SevenNet-0 (machine-learned potential) predicts that HfSnSiGeO8 (space group Imm2) has a frequency of the lowest Γ-point optical mode (negative values denote imaginary frequencies) of 67.30 cm⁻¹.
hybrid DFT (HSE06) predicts that a nanosheet of Pb3ZrS8 (lattice fixed to that of ZrSn3S8) has an electron affinity χ of 6.40 eV.
DFT (r2SCAN) predicts that ZnCd3Se4 (space group Pm) has an atomic volume of 27.3 A^3/atom.
DFT-PBE gives Ge4SSe3 (space group Pm) a me* of 0.25 m₀.
DFT-PBEsol gives CuAu-ordered GaAlN2 (space group P-4m2) (+4.5% shear strain between [110] and [001]) a static dielectric constant ε0 of 9.4.
DFT (r2SCAN) predicts that HfTiMo2Si8 (space group Pm) (-0.8% biaxial strain in the (100) plane) has an atomic volume of 14.6 A^3/atom.
rSCAN gives a nanosheet of CdO (biaxial in-plane strain ε = -1.2%) an electron affinity χ of 3.78 eV.
In experiments on Ru (P63/mmc), the volume is 13.55 Å³/atom (diffraction). DFT-PBEsol predicts that fcc Ru has an atomic volume of 13.5 A^3/atom.
DFT (LDA) gives SnZrO4 (space group Cmmm) an atomic volume of 12.2 A^3/atom.
DFT-PBEsol predicts that WMoN2 (space group P3m1) (P3m1 order with 12% unlike pairs) has a lattice parameter a of 2.833 Å, a c of 11.39 Å, a mass density of 12.91 g/cm3 and a mean nearest-neighbour (NN) spacing of 2.145 Å.
Experimentally, unstrained AgAlO2 (P63/mmc) has a volume of 11.09 Å³/atom (diffraction). DFT-PBEsol gives delafossite AgAlO2 (space group R-3m) (-2.4% uniaxial strain along [0001]) an atomic volume of 10.8 A^3/atom.
MACE-MPA-0 (machine-learned potential) gives AlAs (-1% strain applied along the [111] axis) an E(ε) − E(0) of 0.898 meV atom⁻¹ and a longitudinal stress in uniaxial tension (+) or compression (−) of -1.227 GPa.
revPBE predicts that Zn3Mn (space group P4/mmm) ((100) in-plane biaxial strain of +2.25%, no out-of-plane cell relaxation) has a total magnetic moment per atom of 0.00 μB/atom.
DFT-PBEsol predicts that Pb4C3Ge (space group P-4m2) has a frequency of the lowest Γ-point optical mode (negative values denote imaginary frequencies) of 29.93 cm⁻¹.
HSE06@PBE predicts that SnGeO4 (space group Cmmm) (-0.8% strain applied along the [100] axis) has a computed bandgap energy of 2.40 eV.
DFT-PBE predicts that In2CdPdLi4 (space group R3m) has a formation enthalpy of -0.39 eV per atom.